With r2SCAN, we obtain for TiNbRu2Co2 in Imm2 an a-axis lattice constant of 4.773 Å, a unit-cell parameter b of 4.979 Å, a lattice constant c of 6.923 Å, a ρ of 9.302 g cm⁻³, an average distance from each atom to its closest neighbor of 2.535 Å and a minimum first-shell distance around Ti of 2.778 Å.
Measurements on unstrained C24H20Si (P-421c) find a volume of 10.29 Å³/atom (293 K, diffraction). With r2SCAN+D3(BJ)-ATM, we obtain for C24H20Si in P-42_1c (+0.5% (110) biaxial strain) an atomic volume of 10 A^3/atom.